DFT results

Crystal	Space group	System	Method	Result	expt.
AlScGe	Cmcm	-	r2SCAN meta-GGA	lattice constant a 3.918 Å; lattice parameter b 9.934 Å; c lattice constant 5.513 Å; theoretical density 4.475 g/cm³; average nearest-neighbor distance ⟨d_NN⟩ 2.693 Å; minimum atomic pair distance r_min 2.654 Å	a = 3.934, b = 9.928, c = 5.519 Å (cell quoted from ICSD entry 608009, on the paper's own axes)
ZnHg2S2Se	Cm	P atom occupying a S lattice site (site 4 of 4), 1 in 12	r2SCAN meta-GGA	lattice constant a 13.60 Å; lattice parameter b 4.080 Å; c lattice constant 11.86 Å; mean distance between the dopant and its 4 nearest neighbours 2.379 Å; change in average atomic volume -0.112 %	-